CeFeP2O8 [P-3, no. 147] by HSE → calculated lowest direct bandgap 2.78 eV
C16H15ClN2O2S [P-1, no. 2] by HSE → calculated lowest direct bandgap 4.14 eV, calculated E_gap with SO coupling 4.11 eV
CaAg2Na2Br6 [C2/m, no. 12] by r2SCAN+rVV10 → calculated lowest direct bandgap 3.37 eV
Cs10Po4Se [I4/m, no. 87] by r2SCAN+rVV10 → calculated lowest direct bandgap 1.82 eV, calculated E_gap with SO coupling 1.30 eV
Ca3SbP [Cmcm, no. 63] by HSE → calculated lowest direct bandgap 1.09 eV, calculated E_gap with SO coupling 1.04 eV, calculated lowest direct energy gap with spin–orbit effects 1.05 eV
YbMgCdP2 [P3m1] by r²SCAN → calculated lowest direct bandgap 0.27 eV, calculated E_gap with SO coupling 0.00 eV
thorium selenite [P2_1/c, no. 14] by HSE → calculated lowest direct bandgap 5.67 eV, calculated E_gap with SO coupling 5.53 eV, calculated lowest direct energy gap with spin–orbit effects 5.64 eV
Mn2Co2MgO8 [Imm2, no. 44] by HSE → calculated lowest direct bandgap 3.30 eV
RbLa2CuSe4 [Cmcm] by HSE → calculated lowest direct bandgap 1.86 eV, calculated E_gap with SO coupling 1.78 eV
C10H13ClN4O5S2 [P-1] by HSE → calculated lowest direct bandgap 4.31 eV, calculated E_gap with SO coupling 4.30 eV
clinopyroxene MgGeO3 [C2/c] by HSE → calculated lowest direct bandgap 4.73 eV, calculated E_gap with SO coupling 4.59 eV; vs measured: MgGeO3 (Pbca): optical gap 5.68 eV (polycrystal, 295 K, diffuse reflectance)
C10H10N4 [P-1, no. 2] by r2SCAN+rVV10 → calculated lowest direct bandgap 2.61 eV
C10H14N4S2 [P2_1/c, no. 14] by HSE → calculated lowest direct bandgap 4.45 eV, calculated E_gap with SO coupling 4.27 eV
Ti2HfCeO8 [I-4, no. 82] by HSE → calculated lowest direct bandgap 3.53 eV, calculated E_gap with SO coupling 3.37 eV, calculated lowest direct energy gap with spin–orbit effects 3.38 eV
CoK2S2 [Ibam, no. 72] by HSE → calculated lowest direct bandgap 3.70 eV
NaSrCmWO6 [F-43m] by r²SCAN → calculated lowest direct bandgap 2.86 eV
MgBaGeS4 [Fdd2, no. 43] by r2SCAN+rVV10 → calculated lowest direct bandgap 3.14 eV
MoN2F4 [P-1, no. 2] by HSE → calculated lowest direct bandgap 2.34 eV
Tl2ZrAs2O8 [P-3, no. 147] by HSE → calculated lowest direct bandgap 5.00 eV, calculated E_gap with SO coupling 4.78 eV, calculated lowest direct energy gap with spin–orbit effects 4.85 eV
K2MgWO10P2 [P4_12_12, no. 92] by HSE → calculated lowest direct bandgap 4.95 eV, calculated E_gap with SO coupling 4.86 eV, calculated lowest direct energy gap with spin–orbit effects 4.89 eV
Au2MnCuO6 [C2/c, no. 15] by r2SCAN+U → calculated lowest direct bandgap 0.40 eV, calculated E_gap with SO coupling 0.32 eV
Sn2ZnBeAs4 [I-4, no. 82] by GW (G0W0 from r2SCAN) → calculated lowest direct bandgap 1.22 eV, VBM quasiparticle weight Z 0.76, quasiparticle renormalization factor Z at the CBM 0.77, calculated E_gap with SO coupling 1.12 eV, calculated lowest direct energy gap with spin–orbit effects 1.12 eV
AgLuSe2 [P2_12_12_1, no. 19] by HSE → calculated lowest direct bandgap 2.08 eV, calculated E_gap with SO coupling 2.07 eV
PuBiY2O8 [Cmmm, no. 65] by HSE → calculated lowest direct bandgap 0.99 eV
LiCuCO3 [Ibca] by HSE → calculated lowest direct bandgap 4.25 eV, calculated E_gap with SO coupling 4.25 eV
Sn3Ho2Pb3S12 [Pmc2_1, no. 26] by HSE (remark: 4f levels left out) → calculated lowest direct bandgap 1.41 eV, calculated E_gap with SO coupling 1.36 eV, calculated lowest direct energy gap with spin–orbit effects 1.38 eV
Ba2SrAs2 [P-3m1] by r2SCAN+rVV10 → calculated lowest direct bandgap 0.90 eV
GaLaI4 [C2/m, no. 12] by HSE → calculated lowest direct bandgap 2.13 eV, calculated E_gap with SO coupling 2.06 eV, calculated lowest direct energy gap with spin–orbit effects 2.06 eV
neodymium cuprate [Cmce, no. 64] by HSE (remark: 4f levels left out) → calculated lowest direct bandgap 3.53 eV
SrTaON2 [C2/m] by HSE → calculated lowest direct bandgap 3.13 eV, calculated E_gap with SO coupling 2.97 eV, calculated lowest direct energy gap with spin–orbit effects 3.13 eV
Au2Na4SbAs [Amm2, no. 38] by HSE → calculated lowest direct bandgap 0.75 eV, calculated E_gap with SO coupling 0.62 eV, calculated lowest direct energy gap with spin–orbit effects 0.65 eV
PaTl2CsI8 [P2/m, no. 10] by r2SCAN+rVV10 → calculated lowest direct bandgap 0.88 eV, calculated E_gap with SO coupling 0.67 eV